First-principles data

Nb3Se4 [P63/m] by r2SCAN+rVV10 => elongation of the Wulff shape 1.25, flatness of the Wulff construction 1, surface area fraction of the dominant form on the equilibrium crystal shape 55 %, area-weighted mean surface energy from the Wulff construction 0.87 J/m2, 5 nm particle formation energy -0.880 eV per atom, sphericity of the Wulff shape 0.93
TmCo2Ge2 [I4/mmm] by DFT-r2SCAN => E_form -0.54 eV per atom
L21 AlVNi2, (211) slab, spin polarisation off by DFT-PBEsol => E_surf 2.44 J/m2
ThC2 [I4/mmm], (100) surface by r2SCAN+rVV10 => E_surf 1.66 J/m2
LiCoPO4 [Cc] by r2SCAN+U => calculated direct band gap 4.15 eV; vs experiment: LiCoPO4 (Pnma): optical gap = 4.6 eV (powder, main absorption edge in diffuse reflectance)
sodium tetrachloroindate (NaInCl4) [C2/m] by G0W0@r2SCAN (with r2SCAN's spin-orbit coupling added) => smallest direct bandgap in single-shot GW (G₀W₀) with spin–orbit effects 6.05 eV, calculated energy difference between the lowest direct and fundamental quasiparticle gaps (G₀W₀ including spin–orbit coupling) 0.03 eV
V7PaIn24O56 [Fmm2] by DFT-r2SCAN => ρ 6.56 g/cm3, formation energy ΔE_cp relative to the most competing phases 98 meV atom⁻¹, atomisation energy per atom 4.94 eV per atom
Ge7WTe16 [I-4] by r2SCAN+rVV10 => bulk modulus K 19 GPa